{"compound": "Ga4Al3PAs6", "space_group": "R3m", "system": "-3% uniaxial strain along [0001]", "method": "PBEsol", "cell volume per atom [Å^3/atom]": 22}
{"compound": "CoPd5", "space_group": "P-62m", "system": "+2.25% biaxial strain in the (10-10) plane", "method": "LDA (VWN)", "average DOS within approximately ±0.2 eV of the Fermi level [states/eV per atom]": 1.464, "spin polarisation near the Fermi level [%]": -66.40, "largest single-site spin moment (m_max) [μ_B]": 2.188}
{"compound": "rhombohedral FeW3", "space_group": "R-3m, #166", "method": "PBEsol", "Debye temperature from elastic constants [K]": 358.3}
{"compound": "cubic IrCr2", "space_group": "Fd-3m, #227", "method": "optPBE-vdW", "heat of formation [eV per atom]": -0.1}
{"compound": "L12 Rh3Ti", "system": "-3% axial strain in the [111] direction", "method": "HSE06", "theoretical band gap E_g [eV]": 0.0, "expt.": "unstrained Rh3Ti (Pm-3m): band gap 0 eV (a metal, no gap)"}
{"compound": "rhombohedral CaSrBr2", "space_group": "R-3m, #166", "system": "+3% axial strain in the [1-100] direction", "method": "WC", "theoretical band gap E_g [eV]": 0.0}
{"compound": "hexagonal VMoTe4", "space_group": "P-6m2, #187", "method": "r2SCAN0", "theoretical band gap E_g [eV]": 1.2}
{"compound": "monoclinic Ba2La2S3OCl2", "space_group": "Pm, #6", "method": "PBEsol", "lowest optical phonon frequency at Γ (imaginary shown as negative) [cm-1]": -83.40, "average ε_∞": 4.143, "isotropically averaged refractive index n(λ → ∞)": 2.035}
{"compound": "cubic PdLiP", "space_group": "F-43m, #216", "method": "PBEsol", "heat of formation [eV per atom]": -0.5}
{"compound": "beta-CuCNS", "space_group": "P6_3mc, #186", "system": "+0.5% isotropic strain within the (10-10) plane", "method": "PBEsol", "static ε_r": 6}
{"compound": "Ag2Al", "space_group": "P21/m", "method": "PBEsol", "remark": "without LO-TO splitting", "ω_max(Γ) [cm-1]": 269}
{"compound": "tetragonal Fe2SrS4", "space_group": "I4/m, #87", "method": "PBEsol", "cell volume per atom [Å^3/atom]": 19}
{"compound": "4H-Ag", "space_group": "P63/mmc", "system": "-2.4% uniaxial strain along [11-20]", "method": "MACE-MPA-0 (machine-learned potential)", "lowest optical phonon frequency at Γ (imaginary shown as negative) [cm-1]": 42.27}
{"compound": "half-Heusler PtMgSb", "system": "-0.5% isotropic strain within the (110) plane", "method": "PBEsol", "cell volume per atom [Å^3/atom]": 21}
{"compound": "tetragonal RaLi2GeSe4", "space_group": "I-42m, #121", "system": "-0.8% isotropic strain within the (001) plane", "method": "r²SCAN", "total energy per atom referenced to zero strain [meV/atom]": 0.703, "average in-plane stress (tensile positive) [GPa]": -0.525}
{"compound": "monoclinic silicon dioxide", "space_group": "Cc, #9", "system": "+0.8% isotropic strain within the (010) plane", "method": "BKS (force field)", "remark": "doubtful: it relaxed to a cell whose proportions differ from the given one's by over 8%", "cell volume per atom [Å^3/atom]": 15, "expt.": "unstrained SiO2 (Cc): volume 14.74 Å³/atom (diffraction)"}